Computed values

Calculations on a two-dimensional crystal of C1 I1 Y1 with PBE yield a work function φ of 4.41 eV.

With PET-MAD-S 1.6 (machine-learned potential), we obtain for Ag1 In1 Te2 (R3m) a mean atomic volume of 34.1 Å³ per atom. As measured, Ag1 In1 Te2 (I-42d) has a volume of 33.02 Å³/atom (diffraction).

Calculations on spinel Y2CdS4 (Fd-3m) (+1% biaxial strain in the (001) plane, other dimensions held) with r²SCAN yield a static dielectric constant of 13.4.

Calculations on Zr4HfO10 (R-3m) (-1% biaxial strain in the (0001) plane) with PBEsol yield a lattice parameter a of 3.542 Å, a cell length c of 44.37 Å, a mass per unit volume of 7.268 g/cm³, an avg. NN distance r_NN of 2.178 Å, a shortest Hf–neighbor distance in the first coordination shell of 2.174 Å and a distance from hafnium to the furthest atom in its first coordination sphere of 2.195 Å.

Calculations on alpha-V2O5 (at 2 GPa) with PBE+D3(BJ) yield a mean atomic volume of 12.4 Å³ per atom. In experiments on V2O5 (Pmmn) at ambient pressure, the volume is 12.65 Å³/atom (diffraction).

Calculations on ZrPdSi2 (Pmc21) with PET-MAD-S 1.6 (machine-learned potential) yield a lowest zone-centre optic mode frequency (negative when imaginary) of 29.49 cm-1.

With HSE03, we obtain for S1 Se1 W1 (P-6m2) a calculated E_gap of 0.90 eV. In the lab, S1 Se1 W1 (P3m1) shows an optical gap of 1.9 eV (film, 1 layer, 0 K, photoluminescence).

Calculations on a sheet of Bi2Se2Te (+1.5% biaxial strain in its plane) with PBE yield a strain energy of 2.837 meV per atom and an avg. in-plane σ_2D (tension > 0) of 1.060 N/m.